DFT results

formula  symmetry  case  measured  theory  remark  result
As$_2$YZr  R$\bar{3}$m  -  -  LDA (VWN)  -  calculated band gap 0.0 eV
KAlS3  Cmc21  -  -  PBEsol  -  lowest optical phonon at the zone centre (negative if imaginary) -146.1 cm⁻¹
Al$_3$In$_2$P$_2$Sb$_3$  R3m  fixed In$_2$Al$_3$As$_2$Sb$_3$ cell  -  PBEsol  -  lowest optical phonon at the zone centre (negative if imaginary) 32.49 cm⁻¹
InMgZn$_2$  Cmmm  -  -  r²SCAN  -  density of states within about 0.2 eV of the Fermi level 0.309 states/eV per atom; mean Fermi velocity 12.77 10⁵ m/s; Drude plasma energy (mean over directions) 9.211 eV; resistivity times mean free path, ρλ (mean over directions) 8.382 10⁻¹⁶ Ω m²
BaAg2HfS4  I222  -  -  r²SCAN  doubtful  mean electron effective mass 0.81 m_e
Mg2TiNbO6  R3  -  -  MACE-MPA-0 (machine-learned potential)  -  lowest optical phonon at the zone centre (negative if imaginary) 169.3 cm⁻¹
Fe$_2$In$_3$Ru  P4/mmm  -  -  SevenNet-l3i5 (machine-learned potential)  -  volume 17 Å³/atom
Hg$_5$Se$_7$Zn$_2$  I$\bar{4}$m2  -  -  Stillinger-Weber (force field)  -  lowest optical phonon at the zone centre (negative if imaginary) 25.31 cm⁻¹
Ta5NbSi2  P-4m2  -  -  PBEsol  -  calculated band gap 0.0 eV
rocksalt gallium mononitride  Fm$\bar{3}$m  -1% (111) biaxial strain  unstrained GaN (F-43m): highest zone-centre phonon = 552 cm⁻¹  PET-OMat-S+D3(BJ) (machine-learned potential)  without LO-TO splitting  highest zone-center phonon frequency 256 cm-1
CrO$_6$Pb$_2$Sb  C2/m  -  -  PBEsol  doubtful: the gap is so narrow that the bands may be inverted  mean electron effective mass 1.79 m_e
Br$_2$ClI  C2/m  -3% (001) biaxial strain  -  TPSSh  -  calculated band gap 2.0 eV